DFT results

- orthorhombic V₂CaKF₉ (C222₁, No. 20): r²SCAN+U (remark: without LO-TO splitting) highest Γ-point phonon frequency 651 cm^-1
- K3SbS3 (P213): r²SCAN+rVV10 (remark: without LO-TO splitting) highest Γ-point phonon frequency 344 cm^-1
- Ag2MnSnS4 (I-4): DFT-r2SCAN (remark: without LO-TO splitting) highest Γ-point phonon frequency 337 cm^-1
- tetragonal sodium metatantalate (P4/mbm, No. 127): DFT-r2SCAN (remark: without LO-TO splitting) highest Γ-point phonon frequency 921 cm^-1
- orthorhombic calcium selenogallate (CaGa₂Se₄) (Fddd, No. 70): r²SCANh (remark: without LO-TO splitting) highest Γ-point phonon frequency 300 cm^-1
- orthorhombic Rh₂CaO₄ (Pnma, No. 62): DFT-r2SCAN (remark: without LO-TO splitting) highest Γ-point phonon frequency 663 cm^-1
- double perovskite CaBa₂TeO₆: DFT-HSE06 (remark: without LO-TO splitting) highest Γ-point phonon frequency 764 cm^-1; vs observed: highest zone-centre phonon = 748 cm⁻¹ (powder, Raman)
- wolframite-type ScTaO4 (P2/c): DFT-HSE06 (remark: without LO-TO splitting) highest Γ-point phonon frequency 841 cm^-1
- orthorhombic Ta₂Ba₅O₁₀ (Cmc2₁, No. 36): r²SCANh (remark: without LO-TO splitting) highest Γ-point phonon frequency 816 cm^-1
- monoclinic samarium digermanate (Sm₂Ge₂O₇) (C2/m, No. 12): DFT-HSE06 (remark: without LO-TO splitting) highest Γ-point phonon frequency 947 cm^-1
- orthorhombic yttrium tungstate: DFT-HSE06 (remark: without LO-TO splitting) highest Γ-point phonon frequency 1039 cm^-1
- rhombohedral calcium carbodiimide (CaCN₂) (R3̄m, No. 166): r²SCANh (remark: without LO-TO splitting) highest Γ-point phonon frequency 2089 cm^-1; vs observed: highest zone-centre phonon = 2031 cm⁻¹ (powder, IR absorption)